Computed values

WC predicts that trigonal BaPb2 (P-3m1, no. 164) has an energy of formation of -0.6 eV per atom.

MS-B86bl gives ScTa4Fe5 (P4/mmm) an energy of formation of -0.2 eV per atom.

PBEsol gives hexagonal Mo2ZnN (P6_3/mmc, no. 194) an energy of formation of -0.2 eV per atom.

RPA@r2SCAN gives trigonal Hg2Al3 (P-3m1, no. 164) an energy of formation of 0.2 eV per atom.

r2SCAN gives Zn6SnS3Se4 (Cm) (remark: doubtful: it includes the strain energy of another functional's geometry) an energy of formation of -0.6 eV per atom.

Experimentally, FeCo2Ga (Fm-3m) has a formation enthalpy of -103.2 kJ/mol (powder, 298 K, high-temperature direct synthesis calorimetry). PBEsol gives tetragonal FeCo2Ga (P4/mmm, no. 123) an energy of formation of -0.2 eV per atom.

HSE06 gives rhombohedral ordered Ga0.25Al0.75P0.75As0.25 (R3m, no. 160) an energy of formation of -0.7 eV per atom.

SevenNet-l3i5 (machine-learned potential) gives tetragonal LiMg2AlSe4 (I-4, no. 82) an energy of formation of -1.2 eV per atom.

HSE06 predicts that rhombohedral BaAl2TiO6 (R-3, no. 148) (R-3 order with 33% unlike pairs) has an energy of formation of -3.1 eV per atom.

r2SCAN gives tetragonal IrCoNi4Al6 (I4mm, no. 107) an energy of formation of -0.7 eV per atom.

LDA predicts that monoclinic Zn2Ge3O8 (C2/m, no. 12) has an energy of formation of -2.0 eV per atom.

r2SCAN predicts that Zr2VNi4Si4 (Imm2) has an energy of formation of -0.8 eV per atom.